1. monoclinic C8H10 (P21/c, #14), at 1 gigapascals: DSH calculated minimum direct band gap 6.833 eV
2. orthorhombic BaP2O4H4 (Ccce, #68), under uniaxial strain of -1% in the [001] direction: evGW0@r2SCAN calculated minimum direct band gap 8.232 eV
3. triclinic C4H10Te (P1, #1): DD-r2SCANH calculated minimum direct band gap 4.908 eV
4. RuIn3 (P42/mnm), -0.75% biaxial strain in the (110) plane: EV93 calculated minimum direct band gap 0.661 eV
5. orthorhombic AlGaPAs (Pmm2, #25), (100) plane strained biaxially by +2.25%, remaining dimensions unchanged: QSGW calculated minimum direct band gap 2.269 eV
6. tetragonal ordered PtS0.5Se0.5 (P-4m2, #115): HSE06 hybrid DFT calculated minimum direct band gap 1.424 eV
7. orthorhombic KCsAs3 (Fmmm, #69): HSE06 hybrid DFT calculated minimum direct band gap 0.887 eV
8. monoclinic Cu2KRb3As2 (Pm, #6): DD-PBE0 calculated minimum direct band gap 1.817 eV
9. rhombohedral AlIn3GaN5 (R3m, #160), under uniaxial strain of -0.75% in the [11-20] direction: optPBE-vdW calculated minimum direct band gap 0.178 eV
10. rutile MgF2, (001) plane strained biaxially by -3%, remaining dimensions unchanged: DFT-LDA calculated minimum direct band gap 7.250 eV; vs expt.: unstrained MgF2 (P42/mnm): band gap 12.0 eV
11. monoclinic TiS3 (P21/m, #11): HSE06+D3 calculated minimum direct band gap 1.078 eV; vs expt.: band gap 1.0 eV
12. Ga2BPAs2 (Imm2), +2% biaxial strain in the (001) plane: SOGGA11-X calculated minimum direct band gap 3.136 eV
13. orthorhombic ScB2YN4 (Pmm2, #25): HSE06 hybrid DFT calculated minimum direct band gap 1.273 eV
14. brownmillerite-type Al2Ca2O5: HSE06 hybrid DFT calculated minimum direct band gap 5.309 eV
15. monoclinic InTlK2Sb2 (Cm, #8), lattice fixed to that of K2AlInSb2: HSE06 hybrid DFT calculated minimum direct band gap 0.819 eV, arithmetic mean of the Voigt and Reuss shear moduli 5.74 GPa, Hill Young's modulus EH 16.10 GPa, Poisson's ratio (Hill) 0.402, isotropic aggregate VP 2.620 km s⁻¹, polycrystalline shear wave velocity 1.061 km s⁻¹
16. C24H15F6O8PS8 (P-1): ωB97X (remark: doubtful) calculated minimum direct band gap 3.344 eV
17. rhombohedral KBrF6 (R-3m, #166): PBE0 calculated minimum direct band gap 5.843 eV
18. SnO2 (Pbca): DFT-LDA calculated minimum direct band gap 1.190 eV; vs expt.: SnO2 (P42/mnm): band gap 3.5 eV (approximate)
19. C20H12I2N4O4 (Cc): PBEsol0 calculated minimum direct band gap 2.734 eV
20. triclinic C23H25NO4 (P-1, #2): HSE06+D3 calculated minimum direct band gap 2.644 eV
21. tetragonal ScLaOS2 (P4/nmm, #129): r2SCAN meta-GGA calculated minimum direct band gap 0.462 eV
22. rhombohedral LuCuTe2 (R-3m, #166): TASK calculated minimum direct band gap 1.661 eV
23. CoAsS (P21/c): HSE06 hybrid DFT calculated minimum direct band gap 1.437 eV
24. rhombohedral SnGeSc4Se8 (R3m, #160): DFT (PBEsol) calculated minimum direct band gap 0.888 eV